Simulation summary

compound; space group; case; experiment; functional; remark; result
InGa7P2As6; No. 35; -; -; HSE06; -; "calculated widest gap near the Fermi level 1.455 eV; calculated gap between filled and empty levels 1.455 eV"
ilmenite cadmium metastannate; No. 148; N_O, 1 in 24; undoped CdSnO3 (ilmenite, R-3): band gap = 3.07 eV; DSH; -; "calculated widest gap near the Fermi level 3.201 eV; calculated gap between filled and empty levels 3.201 eV; net spin moment of the cell 1 μB; largest spin moment on one atom 0.770 μB"
scheelite-type calcium molybdate; No. 88; S_O, 1 in 16; undoped CaMoO4 (tetragonal scheelite, I41/a): band gap = 4.5 eV (single crystal, optical absorption); evGW@r2SCAN; -; "calculated widest gap near the Fermi level 5.064 eV; calculated gap between filled and empty levels 5.064 eV"
CsHSe; No. 2; V_Cs⁰, 36-atom cell; -; PBEsol; -; "calculated widest gap near the Fermi level 2.754 eV; calculated gap between filled and empty levels 0.000 eV"
Ga5Al3AsSb7; No. 25; Cd_Al (site 2 of 3), 1 in 6; -; r²SCAN; -; "calculated widest gap near the Fermi level 0.328 eV; calculated gap between filled and empty levels 0.000 eV"
Pb3SSe2; No. 2; Pb_i⁰, 24-atom cell; -; HSE06; -; "calculated widest gap near the Fermi level 0.324 eV; calculated gap between filled and empty levels 0.324 eV"
RbBrCl2; R-3m; Te substituting for Br, 1 in 12; -; PBE0; doubtful; calculated widest gap near the Fermi level 1.922 eV
manganese disulfide; -; Fe_Mn in a sheet, 8.33% Fe; -; r2SCAN+rVV10; doubtful: the moment doesn't fit the electron count, so bands are partly filled on this k-mesh; "calculated widest gap near the Fermi level 0.408 eV; calculated gap between filled and empty levels 0.000 eV"